Calculated properties

PBE run on hexagonal GeSb2Te4 (space group R-3m) finished: a = 4.324 Å, c-axis lattice parameter = 39.45 Å, density ρ = 6.447 g cm⁻³, mean nearest-neighbor separation = 3.022 Å, minimum distance between any two atoms = 2.988 Å; vs observed: a = 4.25, c = 41 Å (selected-area electron diffraction), density 6.467 g/cm³ (stable, layered, calculated from lattice parameters)